DFT results

C16 Zr2Ni (space group I4/mcm), (101) surface, 4.1 Å film; r²SCAN; density of electronic states g(E) within roughly 0.2 eV on either side of the Fermi level 1.119 states/eV per atom
c-silicon, neutral monovacancy (VSi), simulation box of 32 atoms; SCAN; calculated occupied-unoccupied gap 0.000 eV
cubic Ru2FePb (space group Fm-3m); GGA-PBEsol (remark: doubtful); density of electronic states g(E) within roughly 0.2 eV on either side of the Fermi level 0.565 states/eV per atom; electron spin polarization in an energy window around E_F 51.37 %
bcc Fe (space group Im-3m), (110) surface, 3.9 Å film; MEAM (force field); specific surface energy 2.34 J m⁻² [measured: Fe (Im-3m): mean surface energy = 2.1 J/m² (generally measured just below the melting point)]
monoclinic Y2BNBr2 (space group Cm), 2D form, 1 ML; DFT-LDA; density of electronic states g(E) within roughly 0.2 eV on either side of the Fermi level 0.342 states/eV per atom
monoclinic Ge2SiN4 (space group Pm), neutral missing nitrogen atom (VN) (site 6 of 8), 28-atom supercell, referenced to the pure elements; DFT-LDA (remark: doubtful: it includes the strain energy of another functional's geometry); formation enthalpy 3.39 eV
BiSb5Te9 (space group P1), neutral Bi-on-Sb antisite (site 4 of 5), 30-atom cell, from the pure elements; r2SCAN+rVV10 (remark: doubtful: it includes the strain energy of another functional's geometry); formation enthalpy -0.33 eV
trigonal ordered W0.5Mo0.5C(10-10) slab (space group P-3m1), film 10.1 angstroms in thickness; GGA-PBEsol; vacuum work function 4.78 eV
alpha-cesium chloride (space group Pm-3m); HSE06@PBE; calculated E_gap 6.64 eV [measured: band gap = 8.0 eV]
Sr2NBr (space group R-3m), C substituting for N, 1 in 7; r²SCAN; lattice constant a 3.971 Å; cell parameter along the c axis 21.95 Å; mean dopant-site bond length (CN = 6) 2.725 Å; relative change in mean atomic volume 1.504 %
monoclinic Sr2CN2Cl2(100) slab (space group C2/m), film 4.8 angstroms in thickness; MACE-MPA-0 (machine-learned potential); specific surface energy 0.63 J m⁻²
LaIrGe3 (space group I4mm), neutral Ir-on-Ge antisite (4-fold site), 25-atom cell, from the pure elements; GGA-PBE; formation enthalpy 0.90 eV
BaSrZr2O6 (space group I-42m); GGA-PBEsol; lattice constant a 5.815 Å; cell parameter along the c axis 8.377 Å; D_calc 5.902 g/cm^3; avg. NN distance r_NN 2.211 Å; smallest interatomic separation 2.093 Å
MoCoSi (space group F-43m), (110) surface, 3.9 Å film; GGA-PBE; vacuum work function 4.59 eV
monoclinic PtCu2(010) slab (space group P21/m), film 5.4 angstroms in thickness; GGA-PBEsol; density of electronic states g(E) within roughly 0.2 eV on either side of the Fermi level 0.499 states/eV per atom
rhombohedral PbSiC2(11-20) slab (space group R3m), film 6.8 angstroms in thickness; PBE+D3 (remark: doubtful: the gap is so narrow that the bands may be crossed or inverted); calculated minimum direct energy gap 0.123 eV
InGaAl2O6 (space group Cm), neutral O vacancy (site 2 of 6), 30-atom cell, from the pure elements; PBE+D3(BJ) (remark: doubtful: it includes the strain energy of another functional's geometry); formation enthalpy 5.73 eV
cubic CsAlS2 (space group Fd-3m); MACE-MPA-0 (machine-learned potential); isotropic Poisson ratio (VRH) 0.380; longitudinal sound velocity v_l (polycrystalline) 4.333 km s⁻¹; transverse wave speed c_T in a polycrystalline solid 1.909 km s⁻¹; Debye characteristic temperature from elastic data 198.6 K
NaTl-type LiCd(111) slab (space group Fd-3m), film 15.3 angstroms in thickness; GGA-PBEsol; avg. NN distance r_NN 2.820 Å; distance between the top and bottom atomic planes of the slab 14.07 Å; smallest interatomic separation 2.764 Å
rhombohedral indium oxide (In2O3) (space group R3m), neutral missing oxygen atom (VO) (site 2 of 3), simulation box of 35 atoms; r²SCAN; average outward relaxation of the first-neighbor shell around the defect -0.075 Å; max. displacement of host atoms 0.838 Å
Nb2Se3 (space group P21/m); GGA-PBE; lattice constant a 6.641 Å; unit-cell parameter b 3.441 Å; cell parameter along the c axis 9.292 Å; D_calc 6.817 g/cm^3; avg. NN distance r_NN 2.587 Å; ∠(a, c) of the conventional cell 104.1 degrees [measured: a = 6.503, b = 3.434, c = 9.215 Å (diffraction, on the paper's own axes), density = 7.012 g/cm³ (Mo2S3 type, X-ray density, X-ray diffraction)]
rock-salt hafnium nitride (space group Fm-3m), neutral carbon at an interstitial site (C_i), supercell size: 32 atoms, chemical potential limit: N-rich; SevenNet-l3i5 (machine-learned potential); formation enthalpy 3.08 eV
hexagonal zinc telluride (space group P63mc); HSE; calculated widest band gap in the vicinity of the Fermi level 2.406 eV; calculated occupied-unoccupied gap 2.406 eV [measured: ZnTe (P63mc): band gap = 2.3 eV (nanostructure, micro-photoluminescence of single nanowires at room temperature)]
TiNiSi2 (space group Pmn21), (100) surface, 5.7 Å film; GGA-PBE; density of electronic states g(E) within roughly 0.2 eV on either side of the Fermi level 0.727 states/eV per atom
monoclinic ordered W0.5Mo0.5Se2 (space group C2/m), 2D form, 3-layer slab; r2SCAN+D3(BJ); cleavage energy E_cl 0.47 J m⁻²
Sc2InAl3N6 (space group Cm); HSE; calculated widest band gap in the vicinity of the Fermi level 2.999 eV; calculated occupied-unoccupied gap 2.999 eV
HfTiGe2 (space group Amm2), (010) surface, 3.8 Å film; DFT-LDA; density of electronic states g(E) within roughly 0.2 eV on either side of the Fermi level 1.243 states/eV per atom
hexagonal titanium monosulfide (TiS) (space group P-6m2), (11-20)-oriented surface, film 6.4 angstroms in thickness; GGA-PBE (remark: doubtful: it includes the strain energy of another functional's geometry); specific surface energy 1.65 J m⁻²
tetragonal Zr3CN2 (space group I4/mmm); GGA-PBE; density of electronic states g(E) within roughly 0.2 eV on either side of the Fermi level 0.260 states/eV per atom
RbAgF3 (space group Pm-3m), neutral F vacancy, 35-atom cell; r²SCAN; density of electronic states g(E) within roughly 0.4 eV on either side of the Fermi level 0.258 states/eV per atom
trigonal ScNbS2Se2 (space group P3m1), substitutional chlorine impurity at the selenium site (ClSe) (next to 3 Sc), 12.5% Cl substitution; PBE+D3(BJ) (remark: doubtful); lattice constant a 3.449 Å; cell parameter along the c axis 11.79 Å; mean dopant-site bond length (CN = 3) 2.600 Å
cubic OsRhAl2 (space group Fm-3m); GGA-PBEsol; density of electronic states g(E) within roughly 0.2 eV on either side of the Fermi level 0.317 states/eV per atom; Fermi velocity averaged over the Fermi surface 8.016 10⁵ m/s